K3Fe2Te4F (Imm2) was studied in r2SCAN+rVV10, where its maximum magnetic moment on an individual atom equals 3.41 μB, its magnetisation μ_0M equals 0.00 T and its E(lowest non-FM order) − E(FM) equals -370 meV per magnetic atom. Within r2SCAN, CaTcO4 (I41/a) is found to have a cell volume per atom of 13 Å^3/atom. Within r2SCAN, cubic Tm4Rh3IrH6 (Im-3m) is found to have a cell volume per atom of 12 Å^3/atom. tetragonal ThPS (P4/nmm) was studied in r2SCAN, where its formation energy from the elements equals -1.8 eV per atom. Within r2SCAN, orthorhombic HfTa2Ru2B2 (Cmmm) is found to have a cell volume per atom of 13 Å^3/atom. Within PBEsol, orthorhombic LuY2O4Br (Cmcm) is found to have a mass density of 6.23 g/cm3. Na3Pt3Sb2 (R-3m) was studied in r2SCAN, where its cell volume per atom equals 22 Å^3/atom. Within G0W0@r2SCAN (with r2SCAN's spin-orbit coupling added), alpha-Hg3S2Cl2 (I213) is found to have a calculated min. direct gap (G0W0, incl. SOC) of 3.60 eV and a calculated E_g,dir − E_g (G0W0+SOC) of 0.02 eV. rhombohedral CaSc2Te4 (R-3m) was studied in PBE, where its mass density equals 4.74 g/cm3, its energy relative to competing phases equals 49 meV/atom and its energy of cohesion equals 4.13 eV per atom. MgV2O6 (I4122) was studied in r2SCAN, where its net magnetic moment μ equals 0.0 μB/atom. wurtzite boron nitride was studied in r2SCAN+rVV10, where its mass density equals 3.50 g/cm3, its energy relative to competing phases equals 42 meV/atom and its energy of cohesion equals 6.92 eV per atom. Experimentally, it has a density of 3.48 g/cm³ (wurtzite, 300 K). Experimentally, BN (F-43m) has a cohesive energy of 6.76 eV per atom (with the zero-point energy taken out). ScRhAs (Pnma) was studied in r2SCAN, where its mass density equals 7.53 g/cm3, its energy relative to competing phases equals 5 meV/atom, its energy of cohesion equals 5.32 eV per atom and its total DOS at the Fermi energy equals 0.73 per eV per atom. monoclinic Ba6Dy3GaO12 (P2/c) was studied in HSE06 (remark: 4f moments left out), where its net magnetic moment μ equals 0.0 μB/atom. Co2Ni (Pnma) was studied in r2SCAN, where its mass density equals 9.22 g/cm3, its energy relative to competing phases equals 11 meV/atom, its energy of cohesion equals 4.71 eV per atom and its total DOS at the Fermi energy equals 0.68 per eV per atom. Within PBE, bcc tantalum metal is found to have a mass density of 16.43 g/cm3, an energy relative to competing phases of -1 meV/atom, an energy of cohesion of 8.13 eV per atom and a total DOS at the Fermi energy of 1.32 per eV per atom. Measurements on Ta (Im-3m) find a density of 16.6 g/cm³ (cubic) and a cohesive energy of 187 kcal/mol, or 8.11 eV per atom (298 K). NiFe2VO6 (C2) was studied in r2SCAN, where its maximum magnetic moment on an individual atom equals 3.75 μB, its magnetisation μ_0M equals 0.00 T and its E(lowest non-FM order) − E(FM) equals -160 meV per magnetic atom. Within r2SCAN+rVV10, tetragonal Na2CrMoN4 (I-4) is found to have a maximum magnetic moment on an individual atom of 1.35 μB, a magnetisation μ_0M of 0.00 T and an E(lowest non-FM order) − E(FM) of -2 meV per magnetic atom. Nb8MoSe (C2/m) was studied in r2SCAN+rVV10, where its cell volume per atom equals 18 Å^3/atom. Ba3BN3 (P4/mmm) was studied in r2SCAN, where its mass density equals 5.23 g/cm3 and its energy of cohesion equals 4.81 eV per atom. Within r2SCAN, tetragonal K2CuNiF6 (I4/mmm) is found to have a net magnetic moment μ of 0.1 μB/atom. Within r2SCAN, V2O5 (Cmm2) is found to have a net magnetic moment μ of 0.0 μB/atom. Bi3Te2S (P-3m1) was studied in r2SCAN+rVV10, where its cell volume per atom equals 32 Å^3/atom. orthorhombic Mg3FeGe2 (Cmmm) was studied in PBE, where its maximum magnetic moment on an individual atom equals 2.79 μB, its magnetisation μ_0M equals 0.00 T, its absolute spin polarisation at the Fermi level equals 0.0 % and its E(lowest non-FM order) − E(FM) equals -92 meV per magnetic atom. monoclinic Nd4Te3S4 (C2/m) was studied in PBE, where its mass density equals 5.31 g/cm3 and its energy relative to competing phases equals 13 meV/atom. Within r2SCAN, CaPdF6 (R-3) is found to have a net magnetic moment μ of 0.0 μB/atom. tetragonal Co5NiPt2 (P4/mmm) was studied in r2SCAN, where its net magnetic moment μ equals 1.4 μB/atom. Within r2SCAN+rVV10, monoclinic rhenium(IV) fluoride (P2/c) is found to have a cell volume per atom of 14 Å^3/atom. orthorhombic Cs2AgAuF8 (Fmmm) was studied in HSE06, where its calculated smallest direct gap equals 3.50 eV. SbF3 (R3m) was studied in HSE06, where its calculated band gap E_g equals 6.6 eV. As measured, SbF3 (Ama2) has an optical gap of 4.3 eV (UV-vis-NIR absorption edge). triclinic CdAsO2Br (P1) was studied in HSE06+D3, where its calculated band gap E_g equals 4.3 eV. Within r2SCAN+rVV10, grumiplucite (Bi2HgS4) (C2/m) is found to have a calculated band gap E_g of 1.3 eV. Experiment gives Bi2HgS4 (C2/m) a band gap of 1.41 eV (powder, diffuse reflectance). Within r2SCAN+rVV10, orthorhombic Na(HF)2F·H2O (C2221) is found to have a formation energy from the elements of -1.8 eV per atom.